Calculated properties

formula  space group  system  theory  result  experimental value
GeBi2S2Te2  Pmm2  at 1 GPa  DFT-r2SCAN  lattice parameter a 5.838 angstrom; unit-cell edge length b 6.021 angstrom; c-axis length 11.94 angstrom; theoretical density 6.408 g/cc; average nearest-neighbor distance ⟨dNN⟩ 2.647 angstrom; shortest S–X distance (X in the first shell) 2.267 angstrom  -
AuCeGe  P6_3mc  -0.8% biaxial strain in the (11-20) plane  DFT-PBEsol  lattice parameter a 4.382 angstrom; c-axis length 7.718 angstrom; theoretical density 10.52 g/cc; average nearest-neighbor distance ⟨dNN⟩ 2.727 angstrom; shortest Au–X distance (X in the first shell) 2.555 angstrom; distance from Au to its farthest first-shell neighbor 2.568 angstrom  unstrained AuCeGe (P63mc): a = 4.457, c = 7.91 Å (polycrystal, powder X-ray diffraction)
HgTe  P6_3/mmc  -  DFT-PBEsol  lattice parameter a 4.854 angstrom; c-axis length 6.577 angstrom; theoretical density 8.122 g/cc; average nearest-neighbor distance ⟨dNN⟩ 2.802 angstrom; minimum nearest-neighbour distance for Hg 2.802 angstrom  HgTe (F-43m): density = 8.17 g/cm³
SnSb2O6  C2/c  -0.8% biaxial strain in the (001) plane  DFT-r2SCAN  lattice parameter a 17.06 angstrom; unit-cell edge length b 4.813 angstrom; c-axis length 5.547 angstrom; theoretical density 6.684 g/cc; average nearest-neighbor distance ⟨dNN⟩ 1.973 angstrom; shortest O–X distance (X in the first shell) 1.902 angstrom  -